First-principles data

With PBEsol, we obtain for RbTe2Se6 (R-3m) (at 2 GPa) a volume of 31 Å³/atom. With MACE-MPA-0 (machine-learned potential), we obtain for Mg2Cd6S3Se5 (Cm) (+1% biaxial strain in the (001) plane) a volume of 28 Å³/atom. With EAM (force field), we obtain for PtCo2Ni (#156) (-1.6% [1-100] uniaxial strain) a volume of 12 Å³/atom. Calculations on cubic SrTiO3 (#221) (+2.4% [111] uniaxial strain) with PBE yield a volume of 12 Å³/atom. As measured, unstrained SrTiO3 (Pm-3m) has a volume of 11.85 Å³/atom (diffraction).